Simulation summary

## monoclinic BaPdRhGe2 (space group No. 5)
DFT (PBEsol) results
E_f: -0.70 eV/atom

## monoclinic Cu2CdIn2Se5 (space group No. 8), (001) biaxial strain, ε = +1.6%
SevenNet-l3i5 (machine-learned potential) results
volume per atom: 26.6 Å³/atom

## rhombohedral CaFeSb2O6 (space group No. 146), fixed CaFeBi2O6 cell
HSE06 hybrid DFT results
reflectance at 589 nm: 16.79 %
refractive index n (λ = 589 nm): 2.388
imaginary part of the refractive index at 589 nm: 0.000
refractive index n (λ = 193 nm): 2.352
imaginary part of the refractive index at 193 nm: 0.993

## cubic Mo7Co (space group No. 229)
DFT (PBEsol) results
calculated energy gap: 0.00 eV

## triclinic CH2N4 (space group No. 1)
rSCAN results
electron band mass: 1.96 m_e

## tetragonal HfFe2B2 (space group No. 139), (001) biaxial strain, ε = +1.5%
DFT (PBEsol) results
remark: doubtful
strain energy per atom: 7.327 meV/atom

## hexagonal SrCaNI (space group No. 186)
r²SCAN+D3(BJ) results
E_f: -1.50 eV/atom

## orthorhombic MnFe (space group No. 65), (010) biaxial strain, ε_∥ = +2.4%, ε_⊥ = 0
r2SCAN meta-GGA results
remark: doubtful: it relaxed to a cell whose proportions differ from the given one's by over 8%
near-Fermi-level density of states (DOS, window half-width ≈ 0.2 eV): 0.680 states/eV per atom
spin polarisation in the vicinity of the Fermi level: -53.35 %
largest local spin magnetic moment μ_spin: 3.684 Bohr magnetons
strain energy per atom: 6.951 meV/atom
average in-plane normal stress (+ tensile, − compressive): -1.776 GPa

## Sc2GaF9 (space group P-3m1), -1.2% uniaxial strain along [0001]
DFT (PBEsol) results
volume per atom: 15.2 Å³/atom

## SiSe2 (space group P21/c), -1% uniaxial strain along [010]
r2SCAN meta-GGA results
strain energy per atom: 0.176 meV/atom
uniaxial stress (tension positive): -0.199 GPa

## monoclinic Ti3C2O (space group No. 12)
MACE-MPA-0 (machine-learned potential) results
E_f: -1.56 eV/atom

## C3H5N3O4 (space group Cc), at 1.5 GPa
rVV10 results
volume per atom: 8.7 Å³/atom
experimental value: C3H5N3O4 (Cc) at ambient pressure: volume = 9.47 Å³/atom (173 K, diffraction)

## trigonal CsRbTeSe (space group No. 156)
DFT (PBEsol) results
calculated direct band gap: 1.016 eV

## cubic Hf3AuN (space group No. 221), (110) biaxial strain, ε_∥ = +2%, ε_⊥ = 0
DFT (PBEsol) results
near-Fermi-level density of states (DOS, window half-width ≈ 0.2 eV): 0.541 states/eV per atom
strain energy per atom: 16.68 meV/atom
average in-plane normal stress (+ tensile, − compressive): 7.897 GPa

## orthorhombic TiNiSi3 (space group No. 65), fixed ZrNiSi3 cell
r2SCAN meta-GGA results
near-Fermi-level density of states (DOS, window half-width ≈ 0.2 eV): 0.292 states/eV per atom

## InV4NiSe8 (space group F-43m)
PBEsol+DMFT results
calculated energy gap: 0.00 eV